First-principles data

- In (Pm-3n): mBEEF average volume per atom 27 Å^3/atom [experimental value: In (I4/mmm): volume 26.02 Å³/atom (diffraction)]
- Fe-Co-Mn-Ni compound Fe2CoMn2Ni (P4mm): PBEsol (remark: doubtful) average volume per atom 10 Å^3/atom
- At2Br (C2): r2SCAN+D3(BJ) average volume per atom 43 Å^3/atom
- Pt3SiGe4 (R3m): r²SCAN average volume per atom 19 Å^3/atom